CsCl-type CaO; OFR2; ΔH$_f$: -2.58 eV/atom; vs lab value: CaO (Fm-3m): formation enthalpy -635 kJ/mol (298 K, Kubaschewski thermochemical tables)
TiAl (#62); DFT-r2SCAN; mean atomic volume: 16.0 Å3/atom
AlPS4 (I-4); DFT-r2SCAN; ΔH$_f$: -0.71 eV/atom
GaAl$_5$N$_4$P$_2$ (#156); DFT-PBEsol; mean atomic volume: 13.3 Å3/atom
IrNiCu$_2$ (#99); DFT-HSE06; calculated E$_{gap}$: 0.00 eV
SrIn$_4$Bi$_2$ (#12), using the BaIn$_4$Bi$_2$ cell parameters; DFT-PBEsol; N(E) within ~0.2 eV of E$_F$: 0.544 states/eV per atom
YScPdCu (#216); DFT-PBEsol; mean atomic volume: 18.8 Å3/atom
TiRh2Al3 (P4/mmm), +0.75% biaxial strain in the (001) plane; DFT-r2SCAN (remark: without LO-TO splitting); top zone-centre optical mode: 401 1/cm
V2Co3 (I4/mmm), at 4 GPa; DFT-PBEsol; lowest optical-branch frequency at the BZ center (negative for an imaginary mode): 104.2 1/cm
LaN (F-43m); DFT-r2SCAN; unit-cell parameter a: 5.605 Å; mass density: 5.769 g/cc; mean nearest-neighbour distance: 2.427 Å; vs lab value: LaN (Fm-3m): density 6.73 g/cm³
Ga$_2$AlPSb$_2$ (#156); PET-OMat-S (machine-learned potential) (remark: without LO-TO splitting); top zone-centre optical mode: 332 1/cm
In3Al2Sb5 (R3m); DFT-PBEsol; mean atomic volume: 32.4 Å3/atom
PbCdSn$_2$S$_4$ (#12); DFT (LDA); ΔH$_f$: -0.53 eV/atom
NaLiAg$_2$HfS$_4$ (#111); DFT-PBEsol; polycrystalline transverse sound velocity: 1.659 km s⁻¹; elastic-constant Debye temperature T$_D$: 192.2 K
LiTlSSe (#9); DFT-PBEsol; mean atomic volume: 24.9 Å3/atom
Li$_2$CaOSe (#123); SevenNet-l3i5 (machine-learned potential); elastic stiffness coefficient c$_{44}$: 32.15 GPa; Poisson's ratio (Voigt–Reuss–Hill average): 0.249; v$_L$ (polycrystal): 5.902 km s⁻¹; polycrystalline transverse sound velocity: 3.411 km s⁻¹; elastic-constant Debye temperature T$_D$: 449.2 K
Li$_5$HF$_4$ (#166), ε$_{biax}$ = +1% in the (0001) plane; RS-DDH; calculated E$_{gap}$: 8.68 eV
BaPbTe2 (R3m); PET-MAD-S 1.6 (machine-learned potential) (remark: without LO-TO splitting); top zone-centre optical mode: 108 1/cm
delta-Pd$_2$Al$_3$; MVS; N(E) within ~0.2 eV of E$_F$: 0.219 states/eV per atom
ZrSi2O6 (C2/m); MACE-MPA-0 (machine-learned potential); lowest optical-branch frequency at the BZ center (negative for an imaginary mode): 144.0 1/cm
LaInN (#129); DFT-r2SCAN; calculated E$_{gap}$: 0.00 eV
NaO$_2$Cl (#15); MACE-MPA-0 (machine-learned potential); ΔH$_f$: -0.84 eV/atom; vs lab value: formation enthalpy -73.85 kcal/mol, or -0.8006 eV/atom (298 K)
LiAgAl$_2$S$_4$ (#82); DFT-HSE06; ΔH$_f$: -1.17 eV/atom
NbRh$_7$ (#225); GFN1-xTB (tight binding); v$_L$ (polycrystal): 5.620 km s⁻¹; polycrystalline transverse sound velocity: 3.259 km s⁻¹; elastic-constant Debye temperature T$_D$: 446.3 K